- h-MgO in P63/mmc, (10-10) surface, 18.1 Å film: DFT (PBEsol) computed minimum direct band gap 3.110 eV; vs expt.: bulk MgO (Fm-3m): band gap 7.8 eV
- In2SeS in R3m, sheet, 2 layers: HSE06@PBE computed minimum direct band gap 1.851 eV
- half-Heusler YNiBi in F-43m, (110) surface, 9.0 Å film: HSE06 hybrid DFT computed minimum direct band gap 0.314 eV
- LaSbO₄ in Pbcn, no. 60: PBE+D3 computed minimum direct band gap 2.687 eV
- wurtzite MgTe, (101̄0)-oriented surface, 11.9 Å thick layer: DFT (PBEsol) computed minimum direct band gap 2.453 eV; vs expt.: bulk MgTe (β, wurtzite, P63mc): band gap 3.49 eV (direct)
- α-AlNaO₂ in R3̄m, no. 166, (112̄0)-oriented surface, 5.7 Å thick layer: DFT (PBEsol) computed minimum direct band gap 3.654 eV
- rhombohedral Bi2Se3 in R-3m: PBE+D3(BJ) computed minimum direct band gap 0.156 eV; vs expt.: band gap 0.28 eV (tetradymite type)
- ZnHgCdTe₃ in Imm2, no. 44, (010)-oriented surface, 9.0 Å thick layer: GLLB-SC computed minimum direct band gap 2.022 eV
- Sn₂Sb₂Se₅ in Cm, no. 8, (010)-oriented surface, 5.9 Å thick layer: r2SCAN meta-GGA computed minimum direct band gap 1.381 eV
- TiCs₂Cl₃Br₃ in R3m, no. 160, (112̄0)-oriented surface, 7.4 Å thick layer: r²SCAN+rVV10 computed minimum direct band gap 2.169 eV
- Ga₃PAsSb in Imm2, no. 44: r2SCAN meta-GGA computed minimum direct band gap 0.854 eV
- rock-salt ZnO in Fm-3m: HSE06 hybrid DFT computed minimum direct band gap 3.861 eV; vs expt.: ZnO (P63mc): band gap 3.2 eV (300 K)
- scheelite-type YAsO₄ in I4₁/a, no. 88: HSE06@PBE computed minimum direct band gap 6.035 eV
- ordered ZrNCl₀.₅Br₀.₅ in R3m, no. 160: r2SCAN meta-GGA computed minimum direct band gap 2.410 eV
- ordered Hg₀.₅Cd₀.₅Se in P3m1, no. 156, (112̄0)-oriented surface, 6.6 Å thick layer: DFT (PBE) computed minimum direct band gap 1.333 eV
- Mg₂Si, (111)-oriented film, slab thickness of about 15 Å: AM05 computed minimum direct band gap 0.690 eV
- AlGa₂N₃ in P3m1, no. 156, (112̄0)-oriented surface, 4.7 Å thick layer: DFT (PBEsol) computed minimum direct band gap 1.446 eV; vs expt.: AlGa2N3 (alloy, P63mc): band gap 4.09 eV (film, photoluminescence peak)
- WSeTe in P63mc, sheet, 2 layers: HSE06@PBE computed minimum direct band gap 1.450 eV
- InGaBi2 in P3m1, (11-20) surface, 4.6 Å film: DFT (PBE) computed minimum direct band gap 1.161 eV
- β-Ge₃N₄ in P6₃/m, no. 176: HSE06+D3(BJ) computed minimum direct band gap 3.228 eV
- Zn₃SSe₂ in Cmc2₁, no. 36, (100)-oriented surface, 11.7 Å thick layer: PBE+D3(BJ) computed minimum direct band gap 2.209 eV
- SnHfO₄ in I4₁md, no. 109: HSE06@PBE computed minimum direct band gap 4.086 eV
- ordered MgS₀.₅Se₀.₅ in R3m, no. 160: HSE06 hybrid DFT computed minimum direct band gap 3.582 eV
- PtSnS₄ in P2/m, no. 10, 2D sheet, layer count 3: r²SCAN+rVV10 computed minimum direct band gap 1.512 eV